Computed values

tetragonal CsKAgInCl₆ (P4/nmm) by DFT (PBEsol) (remark: doubtful) => hole eff. mass (directional harmonic avg.) 0.646 m₀
hexagonal tungsten molybdenum selenide W₃MoSe₈ (P6̄m2), +2% [112̄0] uniaxial strain by rev-vdW-DF2 (remark: doubtful) => electron effective mass 0.58 m₀
orthorhombic La₂Fe₂Zn₃Bi intermetallic (Cmcm) by DFT (PBE) => highest spin moment of any atom 2.260 Bohr magnetons
ZrTiSe2Te2, sheet by DFT (PBE) (remark: without LO-TO splitting) => highest Γ-point phonon frequency 270 cm^-1
PdSe (F-43m) by DFT (PBE) (remark: doubtful: it includes the strain energy of another functional's geometry) => ΔE_f -0.04 eV atom⁻¹
monoclinic CaMgNH (C2) by DFT (PBE) => hole eff. mass (directional harmonic avg.) 1.176 m₀, ΔE relative to the I4̄m2 configuration -79.87 meV per atom
ScLuAl2O6 (P21/c) by DFT (PBEsol) => computed band gap 3.04 eV
ScBiNi2O6 (C2) by DFT (r2SCAN) => net magnetic moment μ 0.01 μB/atom
NbZrSi2O8 (I-4m2) by SevenNet-l3i5 (machine-learned potential) => ΔE_f -2.81 eV atom⁻¹
cubic SrTiO₃ by DFT (r2SCAN) => computed band gap 2.33 eV [measured: band gap 3.2 eV (powder, photoelectrochemical photocurrent spectrum)]
hexagonal SiGe (P6̄m2), under biaxial strain of -0.5% in the (101̄0) plane by Tersoff (force field) => mean atomic volume 21.1 A^3/atom
cubic cesium strontium fluoride CsSrF₃ (Pm3̄m) by DFT (PBEsol) (remark: without LO-TO splitting) => highest Γ-point phonon frequency 348 cm^-1
rhombohedral cesium platinum selenide CsPt₂Se₃ (R3̄m), 2 GPa by DFT (PBE) => lattice parameter along the a axis 7.467 Å, length of lattice vector c 20.69 Å, calculated density 7.578 g/cc, average nearest-neighbor distance 2.647 Å, min. Pt–1NN distance 2.463 Å, maximum first-shell Pt–neighbour separation r_max 2.540 Å
Cu5S3Se2 (R3m) by PET-OMat-S (machine-learned potential) => C44 11.76 GPa
monoclinic indium gallium aluminum phosphide In₂Ga₃AlP₆ (Cm) by GFN1-xTB (tight binding) => bulk modulus K 61 GPa
MnBi2Te4, sheet, +1.6% biaxial strain in its plane by PBE+U => CBM depth below vacuum 4.07 eV
hexagonal tantalum nitride Ta₅N₆ (P6₃/mcm) by DFT (PBE) => mean atomic volume 11.2 A^3/atom [measured: volume 10.92 Å³/atom (diffraction)]
trigonal WReS₃Se (P3m1) by PBE+D3(BJ) => ΔE_f -0.55 eV atom⁻¹
inverse trirutile Cr₂WO₆, ferromagnetic (100) planes stacked antiferromagnetically by DFT (r2SCAN) (remark: doubtful: it includes the strain energy of another functional's geometry) => E − E(FM start) 20.75 meV per Cr atom
monoclinic tantalum niobium carbide Ta₃NbC₄ (C2/m), (001)-plane biaxial strain: +3%, cell clamped out of plane by WC => average DOS within approximately ±0.2 eV of the Fermi level 0.365 states/eV per atom
orthorhombic magnesium zinc oxide Mg₂Zn₃O₅ (Imm2), -1.5% [100] uniaxial strain by MACE-MPA-0 (machine-learned potential) => mean atomic volume 12.2 A^3/atom
monoclinic hafnium zirconium titanium nitride Hf₂ZrTiN₄ (Cm), under biaxial strain of +1.5% in the (001) plane by DFT-LDA => average DOS within approximately ±0.2 eV of the Fermi level 0.364 states/eV per atom, energy difference ΔE with respect to the unstrained lattice 8.443 meV per atom, average of the two in-plane principal stresses (tension taken as positive) 8.386 GPa
trigonal GeHf₃C₃Sn (P3m1), 6 GPa by DFT (r2SCAN) => average DOS within approximately ±0.2 eV of the Fermi level 0.112 states/eV per atom
hexagonal LuFeO₃ (P6₃cm), -2.4% strain along the [0001] axis, no transverse cell relaxation by DFT (PBE) => highest spin moment of any atom 3.396 Bohr magnetons, energy difference ΔE with respect to the unstrained lattice 5.461 meV per atom, uniaxial stress (tension positive) -6.354 GPa [measured: LuFeO3 (P63cm): ordered moment 2.84 μB (for Fe, at 6 K, by neutron diffraction, on a bulk sol-gel sample)]
cubic Zr₄Co₄Sb₃As (P4̄3m) by DFT (PBE) => bulk modulus K 138 GPa
CoNi7Si4 (P-3m1) by DFT (PBE) => average DOS within approximately ±0.4 eV of the Fermi level 0.576 states/eV per atom
tetragonal titanium ruthenium oxide TiRuO₄ (P4̄2₁m), under biaxial strain of +1% in the (100) plane by TPSS => average DOS within approximately ±0.4 eV of the Fermi level 0.509 states/eV per atom
rhombohedral TlSbO₃ (R3̄) by DFT (PBE) => electron effective mass 0.72 m₀
Pd3AuSn2 (P-3m1), +2% uniaxial strain along [1-100], other dimensions held by PW91 => average DOS within approximately ±0.2 eV of the Fermi level 0.331 states/eV per atom, energy difference ΔE with respect to the unstrained lattice 3.370 meV per atom, uniaxial stress (tension positive) 3.018 GPa
zinc-blende CdTe (F-43m), -1.6% uniaxial strain along [001] by Stillinger-Weber (force field) (remark: without LO-TO splitting) => highest Γ-point phonon frequency 171 cm^-1 [measured: unstrained CdTe (F-43m): highest zone-centre phonon 141 cm⁻¹ (Raman scattering)]
GeSi2 (P3m1) by DFT (PBE) => shear modulus (VRH average) 58.19 GPa, modulus of elasticity (Hill average) 140.1 GPa, C11 163.8 GPa, C12 41.00 GPa, C13 32.09 GPa
trigonal scandium tantalum sulfide ScTaS₂ (P3̄m1), under biaxial strain of +3% in the (112̄0) plane by DFT (PBE) (remark: doubtful) => average DOS within approximately ±0.2 eV of the Fermi level 0.255 states/eV per atom, average Fermi velocity 3.067 10⁵ m/s